VRh [Cmmm, orthorhombic] by PET-OMAD-S (machine-learned potential) (remark: without LO-TO splitting) -> highest phonon wavenumber at q = 0 (without LO–TO splitting) 302 cm-1
ordered Sr0.25Ca0.75RhSn [I4mm, tetragonal] by PBEsol+DMFT -> largest persistent d-electron local moment in the paramagnet 0.082 Bohr magnetons, maximum equal-time d-shell moment 1.125 Bohr magnetons, quasiparticle mass renormalization 1.069
Zr2GaSb3 [P-4m2, tetragonal], applied [100]–[001] shear of +3.6% by rVV10 -> density of states N(E) averaged over approximately EF ± 0.2 eV 0.386 states/eV per atom
TiMoCAs [P-6m2, hexagonal] by rVV10 -> average volume per atom 14 Å³/atom
CdAu2F8 [C2/m, monoclinic] by BEEF-vdW -> calculated energy band gap 1.7 eV
SrLaCu2P2 [P-3m1] by PET-OMAD-S (machine-learned potential) -> average volume per atom 20 Å³/atom
Mg2Sn2P3As [C2] by PBEsol+D3(BJ) -> formation energy per atom -0.3 eV atom⁻¹
Fe2P2O7 [C2/m] by MACE-MPA-0 (machine-learned potential) (remark: doubtful: it relaxed to a cell whose proportions differ from the given one's by over 8%) -> lowest zone-centre optic mode frequency (negative when imaginary) 99.68 cm-1
TlIn3H4Se4 [P1] by MACE-MPA-0+D3(BJ) (machine-learned potential) -> lowest zone-centre optic mode frequency (negative when imaginary) 30.97 cm-1
Ta6CN5 [R32, rhombohedral] by DFT-HSE06 -> calculated energy band gap 0.0 eV
Lu3GaN [Pm-3m, cubic], keeping the Sc3GaN lattice by DFT-r2SCAN -> average nearest-neighbor distance 2.365 angstrom, mean distance d_avg of the 2 nearest atoms from the Lu site 2.184 angstrom
Ba2Ag2S2Se [C2/m, monoclinic], ε_biax = +3% in the (001) plane by DFT-r2SCAN -> calculated energy band gap 1.4 eV
Mg2Si [Fm-3m, cubic], at 3 gigapascals by HSE12s -> average volume per atom 20 Å³/atom; vs measured: Mg2Si (Fm-3m) at ambient pressure: volume = 21.34 Å³/atom (diffraction)
BaSrAuGa [R3m, rhombohedral] by DFT-r2SCAN -> average volume per atom 38 Å³/atom
Hg2Te2Se3S [Cm], -0.75% biaxial strain in the (001) plane by r2SCAN+D3(BJ) -> calculated direct gap Eg,dir 0.806 eV
VCo3 [Pm-3m] by HSEsol (remark: without LO-TO splitting) -> highest phonon wavenumber at q = 0 (without LO–TO splitting) 334 cm-1